Simulation summary

Within AM05, hexagonal Fe7 Si4 [P-6m2, No. 187] is found to have a total magnetic moment per atom of 0.96 μB/atom.
Cu2Cr2V2O11 [C2/m] was studied in PBE+U, where its total magnetic moment per atom equals 0.12 μB/atom.
K3CoF6 [Fm-3m] (+3% biaxial strain in the (001) plane) was studied in rSCAN, where its total magnetic moment per atom equals 0.40 μB/atom.
Within PBE+D3(BJ), hexagonal Fe1 I2 P2 Ta1 [P-6m2, No. 187] (+1.6% (0001) biaxial strain, out-of-plane dimension fixed) is found to have a total magnetic moment per atom of 0.25 μB/atom.
tetragonal Hf1 O4 V1 [P4/mmm, No. 123] was studied in LDA (VWN), where its total magnetic moment per atom equals 0.17 μB/atom.
Within DFT (LDA), tetragonal Ca1 O3 Ru1 [I4/mcm, No. 140] is found to have a total magnetic moment per atom of 0.25 μB/atom.
Within DFT (r2SCAN), trigonal Hf1 Mo2 Re1 S8 [P3m1, No. 156] is found to have a total magnetic moment per atom of 0.06 μB/atom.
rhombohedral Fe2 In1 O4 [R-3m, No. 166] (+1.5% biaxial strain parallel to (0001)) was studied in DFT-PBEsol, where its total magnetic moment per atom equals 1.29 μB/atom.
Within DFT (LDA), FeCoPtNi [Pmmm] (+2% biaxial strain in the (001) plane) is found to have a total magnetic moment per atom of 1.37 μB/atom. As measured, unstrained Fe0.25Co0.25Ni0.25Pt0.25 (alloy, Fm-3m) has a saturation moment per atom of 1.464 μB (magnetization isotherm at 50 K).
Within DFT-PBEsol, hexagonal Pd1 Ru1 Si1 [P-62m, No. 189] (-1% biaxial strain parallel to (0001)) is found to have a total magnetic moment per atom of 0.04 μB/atom.
A two-dimensional crystal of Br1 Cr1 S1 was studied in DFT (r2SCAN), where its total magnetic moment per atom equals 1.00 μB/atom.
Within DFT (r2SCAN), monoclinic Sb1 Se2 Te2 V1 [P2/m, No. 10] is found to have a total magnetic moment per atom of 0.00 μB/atom.
orthorhombic Hf1 O8 Ti2 V1 [Pmmm, No. 47] (shear strain of +3.6% between the [010] and [001] directions) was studied in DFT-PBE, where its total magnetic moment per atom equals 0.08 μB/atom.
hexagonal Fe1 Ge1 Sc1 [P-62m, No. 189] was studied in DFT-PBE (remark: doubtful), where its total magnetic moment per atom equals 0.61 μB/atom.
Within PBE+U, tetragonal Cs1 Fe3 O6 Rb4 [I-42d, No. 122] is found to have a total magnetic moment per atom of 0.21 μB/atom.
Within DFT-PBEsol, orthorhombic Co1 Ge2 Zr1 [Pmc2$_1$, No. 26] is found to have a total magnetic moment per atom of 0.03 μB/atom.